DFT results

Fe₇Co₄Ga (space group P4/mmm) / r2SCAN / volume per atom: 11.5 Å³ per atom
kesterite Cu₂ZnGeS₄, temperature: 300 / r2SCAN / κ_L along c at 300 K (r2SCAN-BTE): 8.25 W/(m·K)
Pt3Si (space group C2/m) / r²SCAN, for the best-conducting or the mean polarisation (remark: above a zero of ε1 at 0.30 eV that is too damped to count) / lowest plasmon energy for the most conductive or the average polarisation: 18.81 eV
Cr₂F₅ (space group C2/c) / r²SCAN+U / magnetic moment: 0.00 μB/atom
V2O5 (space group C2/m) / r²SCAN+rVV10 / shear modulus μ: 40 GPa / Young's modulus of elasticity: 102 GPa
Ni7PdGe8 (space group P-1), (20-1) surface, no spin / r2SCAN / work function Φ: 4.77 eV
Li₂CdSnS₄ (space group I4̄2m) / r²SCAN+rVV10 / computed bandgap energy: 2.36 eV [lab value: Li2CdSnS4 (orthorhombic, Pmn21): band gap = 3.26 eV]
ScPd (space group Pm3̄m) / r²SCAN+rVV10 / volume per atom: 17.7 Å³ per atom [lab value: volume = 17.69 Å³/atom (diffraction)]